Relaxed structures from a DFT study of interstitial Au in HfZrO4 (Cmmm)

They can include metastable forms and reference structures, such as a clean host or a free molecule. Learned potentials proposed many of the starting structures, and made any amorphous part.

A periodic cell (AuHf12O48Zr12, charge +3), relaxed in r2SCAN with forces of up to 0.14 eV/Å left:
73
Lattice="6.855 -6.8707 0 -6.855 -6.8707 0 0 0 -9.7154" pbc="T T T"
Hf -3.48 -10.21 -9.678
Hf -6.792 -6.9 -9.669
O -2.092 -6.808 -9.692
O 4.82 -6.844 -9.665
Hf -0.097 -6.734 -9.665
Hf -3.408 -3.577 -9.653
O -1.347 -3.476 -9.694
O -1.391 -10.257 -9.577
O 3.379 -8.993 -8.155
O 0.056 -8.161 -8.157
O 0.017 -12.401 -8.091
Zr 0.086 -10.283 -8.076
O -3.43 -8.963 -8.066
Zr -3.457 -6.876 -8.068
Zr 3.465 -6.889 -8.092
O 0.05 -5.524 -8.073
O 3.371 -4.771 -8.149
Zr 0.001 -3.391 -8.075
O 0.036 -1.298 -8.066
O -3.403 -4.757 -8.03
Hf 0.013 -13.66 -6.464
Hf 3.45 -10.226 -6.464
O -2.06 -6.889 -6.49
Hf 0.015 -6.908 -6.493
O 2.094 -6.888 -6.516
O 4.767 -6.859 -6.521
O -4.764 -6.836 -6.464
Hf 3.452 -3.478 -6.494
O -1.332 -3.376 -6.467
O 1.375 -3.428 -6.493
O -1.303 -10.275 -6.437
O 1.371 -10.247 -6.443
Zr 0.002 -10.247 -4.865
O -3.429 -8.967 -4.892
Zr -3.394 -6.874 -4.882
Zr 3.378 -6.852 -4.884
O 0.013 -5.509 -4.926
O -3.444 -4.741 -4.885
O 3.445 -4.735 -4.866
Zr 0.066 -3.39 -4.89
O 0.039 -1.303 -4.89
O 0.092 -12.364 -4.81
O 3.405 -8.972 -4.8
O 0.085 -8.141 -4.8
O 4.851 -6.872 -3.377
O -1.36 -10.289 -3.297
Hf -3.456 -10.234 -3.292
Hf -6.768 -6.924 -3.278
O -2.047 -6.786 -3.262
Hf 0.012 -6.688 -3.302
Hf -3.299 -3.531 -3.292
O -1.304 -3.455 -3.267
O -4.729 -6.861 -3.235
O 2.168 -6.637 -3.216
O 1.358 -3.432 -3.219
O 1.374 -10.107 -2.956
Zr 3.797 -6.622 -1.698
O -0.178 -12.492 -1.64
O 3.671 -8.953 -1.611
O -3.398 -8.948 -1.631
Au 1.728 -8.57 -1.621
O -0.215 -8.184 -1.631
Zr -3.389 -6.864 -1.637
O 0.008 -5.516 -1.607
O -3.403 -4.749 -1.634
O 3.669 -4.642 -1.602
Zr -0.008 -3.4 -1.605
O 0.003 -1.32 -1.613
Zr -0.348 -10.51 -1.546
O 2.082 -7.03 -0.286
O 1.296 -10.495 -0.025
O -4.75 -6.838 -0.021
O 1.337 -3.407 -0.01

A periodic cell (AuHf12O48Zr12, charge +1), relaxed in r2SCAN with forces of up to 0.15 eV/Å left:
73
Lattice="6.855 -6.8707 0 -6.855 -6.8707 0 0 0 -9.7154" pbc="T T T"
O 1.311 -10.538 -9.7
O -1.376 -10.303 -9.663
Hf -3.471 -10.233 -9.681
Hf -6.799 -6.923 -9.681
O 4.816 -6.864 -9.663
O -2.066 -6.804 -9.687
Hf 0.017 -6.776 -9.679
O 2.13 -6.619 -9.702
Hf -3.436 -3.506 -9.675
O -1.356 -3.461 -9.693
O 3.366 -8.957 -8.154
O 0.068 -8.197 -8.155
O -0.01 -12.445 -8.085
Zr 0.025 -10.331 -8.089
O -3.44 -8.94 -8.094
Zr -3.424 -6.839 -8.083
Zr 3.413 -6.826 -8.091
O 3.445 -4.709 -8.084
Zr 0.005 -3.442 -8.083
O 0.028 -1.342 -8.093
O -0.029 -5.552 -8.048
O -3.392 -4.728 -8.047
Hf -3.401 -10.284 -6.478
O -1.331 -10.277 -6.473
O 1.357 -10.283 -6.473
Hf 3.433 -10.203 -6.479
O -2.071 -6.921 -6.478
Hf 0.002 -6.949 -6.482
O 2.08 -6.868 -6.475
O 4.77 -6.882 -6.473
Hf 6.838 -6.87 -6.478
O -4.775 -6.846 -6.482
O -1.347 -3.356 -6.478
O 1.356 -3.431 -6.481
O -0.01 -12.441 -4.875
Zr 0.023 -10.324 -4.853
O -3.44 -8.945 -4.855
Zr -3.438 -6.848 -4.878
Zr 3.415 -6.829 -4.855
O -0.025 -5.542 -4.926
O -3.39 -4.737 -4.928
O 3.447 -4.712 -4.872
Zr 0.015 -3.431 -4.876
O 0.028 -1.337 -4.855
O 3.369 -8.963 -4.797
O 0.062 -8.189 -4.797
O 1.319 -10.571 -3.253
O -1.371 -10.308 -3.278
Hf -3.465 -10.244 -3.271
Hf -6.802 -6.906 -3.272
O 4.813 -6.851 -3.282
O -2.075 -6.781 -3.276
Hf -0.005 -6.746 -3.289
Hf -3.422 -3.536 -3.29
O -1.347 -3.484 -3.267
O -4.751 -6.834 -3.225
O 2.127 -6.602 -3.244
O 1.336 -3.445 -3.228
Au 1.678 -8.555 -1.712
O -0.141 -12.503 -1.612
Zr -0.211 -10.506 -1.605
O 3.66 -8.959 -1.639
O -3.427 -8.941 -1.622
O -0.297 -8.177 -1.635
Zr -3.359 -6.856 -1.619
Zr 3.655 -6.654 -1.609
O -0.004 -5.531 -1.616
O -3.403 -4.747 -1.614
O 3.573 -4.653 -1.614
Zr -0.049 -3.423 -1.62
O 0.018 -1.339 -1.623
O -4.748 -6.84 -0.015
O 1.332 -3.443 -0.011

A periodic cell (AuHf12O48Zr12, charge -1), relaxed in r2SCAN with forces of up to 0.19 eV/Å left:
73
Lattice="6.855 -6.8707 0 -6.855 -6.8707 0 0 0 -9.7154" pbc="T T T"
Hf -3.407 -10.244 -9.698
O -2.103 -6.856 -9.694
O -1.307 -3.511 -9.667
Hf -0.016 -0.042 -9.695
O -1.312 -10.279 -9.598
O 4.788 -6.9 -9.617
O 0.055 -12.435 -8.097
Zr 0.142 -10.32 -8.111
O 3.379 -9.011 -8.118
O -3.419 -8.946 -8.106
O 0.065 -8.206 -8.123
Zr 3.387 -6.877 -8.06
Zr -3.459 -6.846 -8.1
O 0.007 -5.582 -8.099
O -3.452 -4.778 -8.103
O 3.381 -4.757 -8.107
Zr 0.071 -3.487 -8.105
O 0.019 -1.362 -8.094
O -1.285 -10.257 -6.575
Hf -3.365 -10.283 -6.504
O -4.808 -6.909 -6.48
O -2.115 -6.906 -6.491
Hf -0.03 -6.93 -6.502
O 4.747 -6.926 -6.481
Hf 6.791 -6.887 -6.487
O -1.302 -3.472 -6.526
O 1.383 -3.451 -6.465
Hf -3.387 -3.443 -6.481
O 1.378 -10.294 -6.42
O 2.05 -6.929 -6.415
O 3.708 -4.786 -5.084
O -0.041 -12.439 -4.895
Zr -0.074 -10.314 -4.875
O 3.613 -9.052 -4.916
O -0.166 -8.19 -4.881
Zr -3.495 -6.982 -4.882
O 0.007 -5.536 -4.931
O -3.411 -4.825 -4.896
Zr 0.017 -3.389 -4.891
O 0.005 -1.323 -4.861
O -3.465 -9.062 -4.825
Zr 3.369 -6.874 -4.77
O 1.29 -10.555 -3.256
O -1.397 -10.379 -3.279
O -2.127 -6.855 -3.271
Hf -0.151 -6.682 -3.296
Hf 3.33 -3.77 -3.274
Hf -3.372 -3.556 -3.276
O -1.32 -3.587 -3.281
Hf 0.007 -13.715 -3.249
O -4.786 -6.881 -3.234
O 4.826 -6.946 -3.249
O 2.473 -5.702 -3.24
O 1.305 -3.355 -3.238
Au 1.796 -8.289 -2.77
O -3.454 -9.042 -1.668
O -0.082 -12.458 -1.585
Zr -0.194 -10.368 -1.607
O 3.746 -9.077 -1.573
O -0.3 -8.232 -1.56
Zr -3.43 -6.976 -1.613
Zr 3.529 -6.748 -1.604
O -0.017 -5.546 -1.614
O -3.413 -4.823 -1.633
Zr -0.044 -3.4 -1.621
O -0.016 -1.33 -1.622
O 3.788 -4.712 -1.441
O 1.358 -10.302 -0.115
O 1.365 -3.464 -0.056
O -4.787 -6.911 -0.023
Hf -0.001 -6.891 -0.02
O 2.086 -6.854 -0.023
Hf -3.399 -3.469 -0.03

A periodic cell (AuHf12O48Zr12, charge -3), relaxed in r2SCAN with forces of up to 0.22 eV/Å left:
73
Lattice="6.855 -6.8707 0 -6.855 -6.8707 0 0 0 -9.7154" pbc="T T T"
Hf -3.336 -10.292 -9.709
O 4.749 -6.933 -9.663
O -2.154 -6.831 -9.663
Hf -0.043 -6.838 -9.711
O -1.267 -3.478 -9.661
O -1.281 -10.271 -9.641
O 0.056 -12.403 -8.095
Zr 0.111 -10.275 -8.098
O -3.425 -8.966 -8.097
O 3.425 -9.022 -8.092
O 0.024 -8.166 -8.102
Zr -3.517 -6.864 -8.099
Zr 3.378 -6.897 -8.092
O 0.008 -5.513 -8.1
O -3.475 -4.788 -8.097
O 3.395 -4.782 -8.095
Zr 0.104 -3.425 -8.097
O 0.024 -1.323 -8.095
O -1.285 -10.27 -6.56
Hf -3.338 -10.29 -6.483
O 4.75 -6.932 -6.525
Hf 6.781 -6.858 -6.472
O -2.16 -6.811 -6.545
Hf -0.049 -6.845 -6.491
Hf -3.372 -3.479 -6.462
O -1.269 -3.477 -6.528
O 1.398 -10.241 -6.4
O -4.82 -6.921 -6.444
O 2.031 -6.949 -6.433
O 1.401 -3.429 -6.444
O 3.653 -4.81 -5.064
O -0.437 -8.127 -5.034
O -0.048 -12.398 -4.923
O 3.736 -9.085 -4.945
Zr -3.447 -7.002 -4.881
O 0.001 -5.509 -4.876
O -3.346 -4.846 -4.886
Zr 0.022 -3.361 -4.871
Zr -0.028 -10.22 -4.797
O -3.429 -9.073 -4.82
Zr 3.377 -6.918 -4.772
O -0.006 -1.289 -4.841
Au 1.655 -8.499 -3.27
Hf 0.013 -13.59 -3.24
O 1.438 -10.844 -3.222
O -1.404 -10.489 -3.24
O -4.774 -6.902 -3.242
O -2.149 -6.857 -3.234
O 4.854 -6.86 -3.238
Hf -0.174 -6.732 -3.247
O 2.399 -5.794 -3.232
Hf 3.353 -3.865 -3.237
Hf -3.321 -3.582 -3.23
O -1.272 -3.547 -3.241
O 1.347 -3.353 -3.238
Zr -0.018 -10.221 -1.687
O -3.425 -9.073 -1.656
Zr 3.389 -6.923 -1.702
O -0.055 -12.401 -1.553
Zr -3.461 -7.002 -1.602
O -0.004 -5.509 -1.609
O -3.342 -4.846 -1.582
Zr 0.017 -3.362 -1.607
O -0.003 -1.287 -1.635
O 3.749 -9.086 -1.531
O -0.376 -8.138 -1.459
O 3.66 -4.812 -1.41
O 1.402 -10.243 -0.078
O -4.824 -6.915 -0.035
O 2.037 -6.946 -0.048
Hf 6.78 -6.857 -0.002
Hf -3.372 -3.474 -0.006
O 1.401 -3.431 -0.035

A periodic cell (AuHf12O48Zr12, charge -3, atomic moments summing to 1.5 μB), relaxed in r2SCAN with forces of up to 0.12 eV/Å left:
73
Lattice="6.855 -6.8707 0 -6.855 -6.8707 0 0 0 -9.7154" pbc="T T T"
O -1.428 -10.317 -9.656
O 4.851 -6.857 -9.655
O 1.289 -10.635 -9.623
O 2.139 -6.532 -9.626
O -2.041 -6.666 -9.526
O -1.391 -3.631 -9.529
O 3.369 -8.958 -8.174
O 0.053 -8.214 -8.176
O -0.006 -12.47 -8.057
Zr 0.005 -10.333 -8.116
O -3.477 -8.952 -8.145
Zr -3.479 -6.811 -8.108
Zr 3.414 -6.838 -8.115
O 3.43 -4.703 -8.054
Zr 0.046 -3.491 -8.106
O 0.046 -1.352 -8.145
O 0.059 -5.577 -8.039
O -3.487 -4.724 -8.039
O -1.356 -10.281 -6.488
Hf -3.398 -10.226 -6.49
O 1.334 -10.248 -6.49
Hf 3.429 -10.235 -6.489
O -4.806 -6.883 -6.489
O -2.081 -6.934 -6.49
Hf -0.005 -6.938 -6.489
O 2.09 -6.925 -6.488
O 4.78 -6.895 -6.491
O -1.349 -3.37 -6.489
O 1.374 -3.419 -6.489
Hf -0.033 -0.074 -6.489
O -0.009 -12.472 -4.924
Zr 0.01 -10.334 -4.864
Zr -3.477 -6.813 -4.873
Zr 3.42 -6.839 -4.861
O 0.057 -5.578 -4.939
O -3.488 -4.725 -4.94
O 3.428 -4.704 -4.923
Zr 0.047 -3.493 -4.87
O -3.475 -8.952 -4.833
O 3.369 -8.959 -4.803
O 0.053 -8.215 -4.805
O 0.048 -1.352 -4.835
O -2.041 -6.665 -3.453
O -1.392 -3.629 -3.45
O 1.287 -10.648 -3.357
O 2.137 -6.543 -3.353
O -1.428 -10.318 -3.324
Hf -6.725 -6.856 -3.262
O 4.852 -6.857 -3.322
Hf 3.295 -3.451 -3.26
Hf 3.376 -10.343 -3.207
O -4.686 -6.882 -3.194
Hf 0.044 -6.836 -3.204
O 1.255 -3.421 -3.193
O -0.071 -12.448 -1.631
Zr -0.262 -10.371 -1.633
O 4.375 -9.198 -1.63
O -3.481 -9.008 -1.631
Au 1.701 -8.592 -1.632
O -0.964 -7.959 -1.634
Zr -3.005 -6.974 -1.631
Zr 3.677 -6.823 -1.629
O -0.083 -5.459 -1.632
O -3.342 -4.839 -1.631
O 3.501 -4.731 -1.633
Zr -0.426 -3.329 -1.632
O 0.05 -1.297 -1.633
Hf 3.377 -10.338 -0.057
O -4.686 -6.883 -0.071
Hf 0.044 -6.832 -0.06
O 1.255 -3.422 -0.07
Hf -6.727 -6.859 -0.002
Hf 3.293 -3.452 -0.003

A periodic cell (AuHf12O48Zr12, charge -2, atomic moments summing to 0.8 μB), relaxed in r2SCAN with forces of up to 0.22 eV/Å left:
73
Lattice="6.855 -6.8707 0 -6.855 -6.8707 0 0 0 -9.7154" pbc="T T T"
O 1.266 -10.33 -9.669
Hf -6.828 -6.865 -9.705
O 2.089 -6.912 -9.672
O -4.726 -6.821 -9.662
Hf 3.343 -3.39 -9.707
O 1.27 -3.4 -9.631
O -0.02 -12.398 -8.091
Zr -0.107 -10.31 -8.098
O 3.429 -9 -8.103
O -3.455 -8.943 -8.098
O -0.034 -8.194 -8.101
Zr 3.46 -6.868 -8.098
Zr -3.363 -6.835 -8.096
O -0.071 -5.533 -8.098
O -3.404 -4.761 -8.099
O 3.452 -4.755 -8.101
Zr -0.149 -3.414 -8.102
O -0.043 -1.306 -8.095
O 1.266 -3.398 -6.566
O 1.266 -10.32 -6.528
Hf 3.358 -10.307 -6.471
Hf -6.83 -6.867 -6.484
Hf 0.051 -6.865 -6.483
O 2.091 -6.917 -6.52
O -4.733 -6.845 -6.52
Hf 3.34 -3.395 -6.492
O -1.41 -10.289 -6.447
O -2.054 -6.904 -6.447
O 4.797 -6.929 -6.432
O -1.406 -3.375 -6.404
O 3.153 -4.778 -5.067
O 0.298 -1.285 -4.955
O -0.019 -12.371 -4.902
Zr -0.03 -10.219 -4.878
O 3.136 -9.066 -4.906
Zr -3.418 -6.988 -4.874
O 0.043 -5.528 -4.924
O -3.503 -4.827 -4.907
Zr 0.05 -3.386 -4.85
O -3.443 -9.054 -4.82
O -0.008 -8.155 -4.841
Zr 3.45 -6.872 -4.787
O 4.442 -5.732 -3.251
O -1.396 -3.854 -3.264
Hf -3.544 -3.612 -3.252
Hf 0.12 -13.506 -3.234
O 1.264 -10.453 -3.243
O -1.352 -10.201 -3.241
Au 5.154 -8.42 -3.16
O -2.098 -6.872 -3.237
O 1.997 -6.853 -3.242
O -4.746 -6.803 -3.246
Hf -0.023 -6.739 -3.242
Hf 3.494 -3.816 -3.246
O 1.368 -3.548 -3.245
O -3.44 -9.052 -1.664
Zr 3.452 -6.861 -1.689
O -0.023 -12.367 -1.575
Zr -0.027 -10.215 -1.605
O 3.123 -9.067 -1.578
O -0.005 -8.152 -1.64
Zr -3.431 -6.987 -1.604
O 0.038 -5.525 -1.564
O -3.496 -4.824 -1.588
Zr 0.058 -3.378 -1.641
O 0.372 -1.27 -1.501
O 3.163 -4.772 -1.421
O -1.403 -3.371 -0.087
O -1.407 -10.284 -0.035
Hf 3.359 -10.312 -0.02
O -2.058 -6.904 -0.033
Hf 0.048 -6.86 -0.001
O 4.801 -6.925 -0.038

A periodic cell (AuHf12O48Zr12, atomic moments summing to 0.8 μB), relaxed in r2SCAN with forces of up to 0.16 eV/Å left:
73
Lattice="6.855 -6.8707 0 -6.855 -6.8707 0 0 0 -9.7154" pbc="T T T"
O -1.341 -10.362 -9.672
Hf -3.42 -10.286 -9.709
O -2.101 -6.793 -9.683
O 4.79 -6.829 -9.667
O -1.305 -3.524 -9.68
Hf 0.017 -0.03 -9.709
O 0.047 -12.439 -8.102
Zr 0.067 -10.321 -8.105
O -3.417 -8.969 -8.116
O 3.422 -8.981 -8.129
O 0.023 -8.207 -8.131
Zr -3.447 -6.855 -8.099
Zr 3.374 -6.869 -8.101
O 0.009 -5.561 -8.074
O -3.414 -4.759 -8.072
O 3.399 -4.749 -8.102
Zr 0.043 -3.463 -8.099
O 0.012 -1.348 -8.114
Hf -3.389 -10.298 -6.496
O -1.321 -10.318 -6.524
O 1.371 -10.292 -6.465
O -4.792 -6.875 -6.478
O -2.097 -6.915 -6.498
Hf -0.017 -6.92 -6.496
O 2.072 -6.895 -6.465
O 4.766 -6.87 -6.523
Hf 6.83 -6.89 -6.497
Hf -3.395 -3.401 -6.492
O -1.313 -3.402 -6.5
O 1.384 -3.439 -6.476
O -0.065 -12.448 -4.904
Zr -0.014 -10.326 -4.88
O -3.417 -8.983 -4.858
O 3.486 -8.992 -4.863
O -0.035 -8.194 -4.86
Zr -3.454 -6.884 -4.885
Zr 3.455 -6.859 -4.875
O -0.051 -5.541 -4.93
O -3.363 -4.774 -4.921
O 3.513 -4.738 -4.903
Zr 0.039 -3.429 -4.884
O 0.008 -1.333 -4.858
O 2.094 -6.491 -3.353
O 1.342 -10.69 -3.342
O -1.345 -10.308 -3.258
Hf -6.832 -6.86 -3.264
O 4.791 -6.878 -3.259
O -2.109 -6.795 -3.277
Hf -0.074 -6.757 -3.287
Hf -3.339 -3.547 -3.28
O -1.3 -3.524 -3.276
Hf 3.425 -3.451 -3.262
O -4.771 -6.871 -3.239
O 1.362 -3.448 -3.24
Au 1.728 -8.58 -2.455
O -0.07 -12.461 -1.61
Zr -0.093 -10.393 -1.602
O -3.411 -8.983 -1.638
Zr -3.395 -6.894 -1.618
Zr 3.555 -6.79 -1.594
O 0.004 -5.54 -1.623
O -3.417 -4.776 -1.623
O 3.514 -4.729 -1.612
Zr -0.014 -3.422 -1.617
O 0.001 -1.333 -1.637
O 3.819 -9.015 -1.538
O -0.359 -8.18 -1.537
O 1.363 -10.357 -0.024
O -4.772 -6.879 -0.031
Hf -0.016 -6.843 -0.002
O 2.086 -6.832 -0.025
Hf -3.39 -3.473 0
O 1.365 -3.438 -0.03

A periodic cell (AuHf12O48Zr12, charge +2, atomic moments summing to 0.9 μB), relaxed in r2SCAN with forces of up to 0.13 eV/Å left:
73
Lattice="6.855 -6.8707 0 -6.855 -6.8707 0 0 0 -9.7154" pbc="T T T"
Hf -3.47 -10.217 -9.682
Hf -6.785 -6.904 -9.677
O -2.072 -6.793 -9.686
O 4.834 -6.832 -9.653
Hf -0.037 -6.747 -9.67
Hf -3.398 -3.534 -9.668
O -1.337 -3.48 -9.686
O -1.379 -10.286 -9.625
O 3.391 -8.97 -8.155
O 0.059 -8.173 -8.154
O 0.03 -12.412 -8.094
Zr 0.056 -10.296 -8.084
O -3.427 -8.948 -8.081
Zr -3.436 -6.854 -8.075
Zr 3.431 -6.851 -8.098
O 0.024 -5.532 -8.056
O 3.403 -4.736 -8.116
Zr 0.022 -3.409 -8.077
O 0.037 -1.313 -8.081
O -3.401 -4.738 -8.042
Hf 0.003 -13.695 -6.474
Hf -3.394 -10.311 -6.484
O -1.313 -10.282 -6.463
O 1.371 -10.258 -6.465
Hf 3.449 -10.214 -6.475
O -2.06 -6.893 -6.482
Hf 0.013 -6.922 -6.483
O 2.092 -6.878 -6.493
O 4.776 -6.853 -6.495
O -4.764 -6.838 -6.474
O -1.332 -3.371 -6.475
O 1.372 -3.426 -6.483
Zr 0.033 -10.284 -4.859
O -3.43 -8.951 -4.877
Zr -3.414 -6.856 -4.88
Zr 3.407 -6.839 -4.873
O 0.009 -5.527 -4.915
O -3.417 -4.733 -4.901
O 3.431 -4.723 -4.864
Zr 0.044 -3.411 -4.883
O 0.034 -1.317 -4.877
O 0.06 -12.4 -4.841
O 3.402 -8.963 -4.803
O 0.072 -8.165 -4.803
O -1.371 -10.302 -3.305
Hf -3.462 -10.231 -3.281
Hf -6.777 -6.918 -3.276
O -2.056 -6.785 -3.272
O 4.841 -6.848 -3.331
Hf 0.005 -6.731 -3.289
Hf -3.355 -3.518 -3.287
O -1.321 -3.471 -3.271
O -4.734 -6.847 -3.225
O 2.149 -6.663 -3.212
O 1.348 -3.426 -3.22
O 1.336 -10.343 -3.137
O -0.143 -12.489 -1.629
Zr -0.287 -10.497 -1.596
O 3.716 -8.952 -1.615
O -3.4 -8.938 -1.626
Au 1.73 -8.568 -1.62
O -0.255 -8.184 -1.627
Zr -3.364 -6.852 -1.628
Zr 3.748 -6.638 -1.646
O 0.008 -5.525 -1.615
O -3.401 -4.74 -1.627
O 3.609 -4.646 -1.613
Zr -0.029 -3.413 -1.614
O 0.007 -1.327 -1.616
O 2.126 -6.791 -0.104
O 1.314 -10.473 -0.029
O -4.74 -6.839 -0.021
O 1.341 -3.418 -0.017

A periodic cell (AuHf12O48Zr12, charge +4, atomic moments summing to 0.9 μB), relaxed in r2SCAN with forces of up to 0.17 eV/Å left:
73
Lattice="6.855 -6.8707 0 -6.855 -6.8707 0 0 0 -9.7154" pbc="T T T"
Hf -3.485 -10.225 -9.669
Hf -6.772 -6.906 -9.669
O -2.083 -6.8 -9.692
Hf -0.093 -6.703 -9.661
Hf -3.337 -3.577 -9.653
O -1.326 -3.473 -9.694
O -1.394 -10.281 -9.587
O 4.842 -6.842 -9.62
O 3.405 -9.003 -8.153
O 0.052 -8.141 -8.156
O 0.087 -12.358 -8.132
Zr 0.056 -10.243 -8.075
O -3.428 -8.986 -8.051
Zr -3.437 -6.898 -8.065
Zr 3.446 -6.908 -8.075
O 0.063 -5.505 -8.068
O -3.441 -4.766 -8.05
O 3.357 -4.79 -8.147
Zr 0.022 -3.369 -8.067
O 0.03 -1.277 -8.053
Hf 0.026 -13.624 -6.475
O -1.3 -10.287 -6.462
Hf 3.445 -10.252 -6.471
O 1.365 -10.225 -6.465
O -2.057 -6.876 -6.484
Hf 0.017 -6.883 -6.486
O 2.097 -6.91 -6.493
O -4.765 -6.842 -6.473
O 4.763 -6.848 -6.495
Hf 3.437 -3.511 -6.483
O -1.336 -3.388 -6.474
O 1.373 -3.422 -6.484
Zr 0.017 -10.227 -4.882
O -3.423 -8.987 -4.905
Zr -3.414 -6.895 -4.891
Zr 3.407 -6.892 -4.883
O 0.048 -5.499 -4.907
O -3.456 -4.759 -4.889
Zr 0.045 -3.367 -4.893
O 0.035 -1.279 -4.907
O 0.106 -12.345 -4.811
O 3.409 -8.994 -4.801
O 0.058 -8.132 -4.805
O 3.375 -4.777 -4.826
O 4.856 -6.855 -3.37
O -1.379 -10.293 -3.338
Hf -3.475 -10.229 -3.288
Hf -6.762 -6.91 -3.289
O -2.066 -6.791 -3.264
Hf -0.055 -6.688 -3.304
Hf -3.3 -3.561 -3.296
O -1.31 -3.464 -3.265
O -4.731 -6.878 -3.23
O 1.346 -3.398 -3.224
O 2.14 -6.866 -3.094
O 1.358 -10.098 -2.969
O -0.169 -12.475 -1.628
Zr -0.406 -10.499 -1.593
O -3.37 -8.958 -1.622
O 3.675 -8.954 -1.619
Au 1.731 -8.568 -1.62
O -0.214 -8.182 -1.622
Zr -3.401 -6.873 -1.627
Zr 3.867 -6.637 -1.649
O 0.02 -5.511 -1.616
O -3.413 -4.754 -1.626
O 3.633 -4.66 -1.614
Zr 0.009 -3.392 -1.615
O -0.022 -1.307 -1.62
O 2.103 -7.037 -0.272
O 1.322 -10.27 -0.148
O -4.739 -6.866 -0.018
O 1.338 -3.387 -0.012

A periodic cell (AuHf12O48Zr12, charge +5), relaxed in r2SCAN with forces of up to 0.18 eV/Å left:
73
Lattice="6.855 -6.8707 0 -6.855 -6.8707 0 0 0 -9.7154" pbc="T T T"
Hf -6.773 -6.906 -9.661
O -2.098 -6.791 -9.695
Hf -0.124 -6.678 -9.651
Hf -3.295 -3.603 -9.65
O -1.321 -3.49 -9.695
Hf 3.355 -3.377 -9.659
O -1.402 -10.303 -9.594
O 4.84 -6.85 -9.588
O 0.111 -12.333 -8.151
O 3.404 -9.027 -8.155
O 0.032 -8.126 -8.157
Zr 0.013 -10.217 -8.064
Zr -3.445 -6.927 -8.057
Zr 3.422 -6.937 -8.063
O 0.071 -5.495 -8.067
O -3.492 -4.786 -8.068
O 3.329 -4.818 -8.147
Zr 0.025 -3.354 -8.057
O -3.432 -9.014 -8.045
O 0.009 -1.266 -8.045
Hf 0.021 -13.605 -6.481
O -1.307 -10.297 -6.481
Hf 3.427 -10.288 -6.478
O 1.347 -10.211 -6.479
O -4.781 -6.861 -6.479
O -2.068 -6.872 -6.478
Hf 0.006 -6.865 -6.48
O 2.088 -6.942 -6.479
O 4.741 -6.855 -6.477
Hf 3.411 -3.544 -6.477
O -1.352 -3.409 -6.478
O 1.361 -3.42 -6.479
Zr 0.011 -10.215 -4.896
O -3.428 -9.014 -4.912
Zr -3.446 -6.927 -4.9
Zr 3.419 -6.935 -4.892
O 0.073 -5.496 -4.889
O -3.49 -4.786 -4.889
Zr 0.025 -3.355 -4.899
O 0.013 -1.267 -4.915
O 0.107 -12.334 -4.809
O 3.402 -9.027 -4.802
O 0.031 -8.126 -4.801
O 3.323 -4.819 -4.808
O -1.402 -10.304 -3.367
O 4.838 -6.851 -3.369
Hf -6.775 -6.907 -3.299
O -2.099 -6.791 -3.263
Hf -0.125 -6.679 -3.306
Hf -3.293 -3.603 -3.306
O -1.32 -3.489 -3.263
Hf 3.354 -3.377 -3.296
O -4.749 -6.908 -3.225
O 1.329 -3.371 -3.226
O 1.343 -10.066 -2.962
O 2.093 -7.086 -2.962
O -0.196 -12.467 -1.622
Zr -0.481 -10.506 -1.623
O -3.342 -8.986 -1.62
O 3.657 -8.965 -1.621
Au 1.72 -8.572 -1.619
O -0.219 -8.185 -1.622
Zr -3.432 -6.901 -1.621
Zr 3.923 -6.645 -1.62
O 0.025 -5.511 -1.621
O -3.445 -4.769 -1.621
O 3.61 -4.689 -1.621
Zr 0.016 -3.381 -1.62
O -0.079 -1.296 -1.621
O 1.344 -10.066 -0.283
O 2.096 -7.082 -0.279
O -4.748 -6.908 -0.016
O 1.329 -3.37 -0.014

A periodic cell (AuHf12O48Zr12, charge -5), relaxed in r2SCAN with forces of up to 0.18 eV/Å left:
73
Lattice="6.855 -6.8707 0 -6.855 -6.8707 0 0 0 -9.7154" pbc="T T T"
O -1.405 -10.226 -9.655
Hf -6.774 -6.844 -9.692
Hf 3.308 -3.341 -9.713
O 1.279 -10.74 -9.551
O 4.838 -6.859 -9.644
O -2.027 -6.771 -9.544
O 2.127 -6.514 -9.53
O -1.415 -3.615 -9.497
O 3.328 -8.95 -8.181
Zr 0.001 -10.327 -8.08
O -3.478 -8.918 -8.116
O 0.083 -8.219 -8.147
Zr -3.471 -6.791 -8.119
Zr 3.458 -6.812 -8.06
O -3.475 -4.737 -8.074
O 3.457 -4.668 -8.056
Zr 0.035 -3.513 -8.108
O 0.026 -1.343 -8.118
O -0.096 -12.463 -8.01
O 0.05 -5.58 -8.042
O 1.31 -10.255 -6.456
Hf 3.399 -10.272 -6.5
Hf -3.414 -10.201 -6.468
O -1.365 -10.178 -6.481
O -4.816 -6.897 -6.487
O -2.082 -6.949 -6.475
Hf 0.008 -6.915 -6.499
O -1.357 -3.378 -6.502
O 1.361 -3.389 -6.471
Hf -0.065 -0.066 -6.457
O 2.084 -6.905 -6.434
O 4.758 -6.938 -6.396
O 0.042 -5.515 -4.976
O -3.51 -4.75 -4.962
O 3.563 -4.731 -5.031
O -0.028 -12.441 -4.922
O 3.466 -8.994 -4.915
Zr -3.486 -6.838 -4.857
Zr 0.004 -3.43 -4.866
Zr -0.093 -10.293 -4.806
O -3.514 -9.002 -4.771
O 0.095 -8.156 -4.765
O 0.013 -1.31 -4.789
Zr 3.355 -6.907 -4.714
O -2.023 -6.643 -3.462
O 1.261 -10.647 -3.397
O -1.412 -3.595 -3.435
O -1.46 -10.381 -3.251
O 2.183 -5.872 -3.322
Hf 3.217 -3.696 -3.269
Hf 3.345 -10.263 -3.206
O -4.7 -6.851 -3.189
Hf -6.759 -6.787 -3.221
Hf 0.108 -6.691 -3.207
O 4.858 -6.748 -3.244
O 1.2 -3.351 -3.179
Au 1.744 -8.524 -1.901
O -3.498 -9.008 -1.67
O -0.912 -7.965 -1.708
Zr -2.989 -6.986 -1.662
O -0.04 -12.394 -1.582
Zr -0.137 -10.304 -1.568
O 4.364 -9.211 -1.583
Zr 3.494 -6.748 -1.609
O -0.129 -5.426 -1.58
O -3.346 -4.843 -1.633
Zr -0.471 -3.298 -1.604
O 0.023 -1.261 -1.612
O 3.541 -4.696 -1.495
Hf 3.318 -10.303 -0.094
Hf 0.104 -6.937 -0.107
O 1.255 -3.382 -0.055
O -4.711 -6.893 -0.039
